Crystal; Symmetry; System; Method; Remark; Result; measured
ordered Cd0.5Hg0.5S0.25Se0.75; No. 156; -; GGA-PBEsol; -; enthalpy of formation -0.37 eV per atom; -
TiIrPtAu; Pmmm; -; vdW-DF3-opt1; -; average volume per atom 15.2 Å^3/atom; -
Rb2LiGaF6; Fm-3m; -; r2SCAN meta-GGA; -; average volume per atom 13.6 Å^3/atom; Rb2LiGaF6 (R-3m): volume 14.17 Å³/atom (diffraction)
AgHg2InSe2S2; No. 8; -; DFT-LDA; -; enthalpy of formation -0.31 eV per atom; -
SrMn2Sb2; P-3m1; +2% biaxial strain in the (0001) plane, other dimensions held; HSE06 hybrid DFT; "not the ground state; doubtful: it relaxed to a cell whose proportions differ from the given one's by over 8%"; lowest zone-centre optic mode frequency (negative when imaginary) 61.57 cm^-1; -
CrNiP; No. 189; -; LDA+SOC; -; net spin moment 0.45 μB per atom; CrNiP (Pnma): net moment 0.272 μB/atom (with 9.7% by weight of a second CrNiP phase, at 4.2 K, from an Arrott plot of magnetisation, on a polycrystal)
La6MoO12; No. 148; at a pressure of 6 GPa; GGA-PBEsol; -; static dielectric constant 23.5; -
GaAlAsBi; No. 156; -; HISS; -; theoretical band-gap energy 0.00 eV; -
Y3CoAl3Si2; No. 189; -; r2SCAN meta-GGA; -; "cell parameter a 6.854 Å; c 4.157 Å; crystal density 4.545 g/cm³; mean distance to the closest neighbouring atom 2.685 Å"; -
Rh2ZnGa; P4/mmm; -; RPA@r²SCAN; -; enthalpy of formation -0.65 eV per atom; -
La2LuNi2; No. 65; -; MACE-MPA-0 (machine-learned potential); -; "Hill shear modulus 19.97 GPa; Young's modulus (Voigt–Reuss–Hill average) 53.31 GPa; ν_VRH 0.335; longitudinal sound velocity vl (polycrystalline) 3.219 km/s; speed of sound (shear waves, polycrystal) 1.605 km/s; Debye temperature (elastic) 184.8 K"; -
CsRb2AuF4; No. 44; -; r²SCAN+D3(BJ); without LO-TO splitting; ω_max(Γ) 336 cm^-1; -
GeC2O4; No. 15; -; rVV10; -; enthalpy of formation -1.23 eV per atom; -
beta-ZrSi; -; -; RPA@r²SCAN; -; enthalpy of formation -0.92 eV per atom; ZrSi (phase not stated): formation enthalpy -149.5 kJ/mol
Ga2AlSbTe3; No. 8; at the lattice parameters of Ga2AlAsTe3; r2SCAN meta-GGA; -; theoretical lowest direct bandgap 0.546 eV; -
Ba2GaO3Cl; No. 129; -; r2SCAN meta-GGA; -; average volume per atom 17.8 Å^3/atom; -
Ba2ScBiO6; No. 225; -; GGA-PBEsol; without LO-TO splitting; ω_max(Γ) 709 cm^-1; -
RuPdAs; No. 216; -; optB86b-vdW; -; "density of electronic states g(E) within roughly 0.2 eV on either side of the Fermi level 0.476 states/eV per atom; average vF 6.061 10⁵ m/s"; -
RbYTe2; No. 160; at the lattice parameters of CsYTe2; r2SCAN meta-GGA; -; "mean distance to the closest neighbouring atom 3.297 Å; mean distance between the rubidium site and the 6 closest atoms 3.799 Å"; -
NiAu2; I4/mmm; -; EAM (force field); -; bulk modulus 154 GPa; -
Co2TaSi2; I4/mmm; -; GGA-PBEsol; -; "product of resistivity and electron mean free path in the ab plane 16.10 10⁻¹⁶ Ω m²; ρ0λ along c 7.655 10⁻¹⁶ Ω m²; ν_VRH 0.284; longitudinal sound velocity vl (polycrystalline) 6.398 km/s; speed of sound (shear waves, polycrystal) 3.513 km/s; Debye temperature (elastic) 503.9 K"; -
ordered Cd0.5Hg0.5Se0.25Te0.75; No. 156; -; Stillinger-Weber (force field); -; lowest zone-centre optic mode frequency (negative when imaginary) 29.60 cm^-1; -
ordered SrZr0.5Ti0.5N2; No. 99; -; DFT-LDA; -; hole effective mass mh* harmonically averaged over directions 0.463 mₑ; -
BaMgCu2Si2; No. 164; -; GGA-PBEsol; -; average volume per atom 19.0 Å^3/atom; -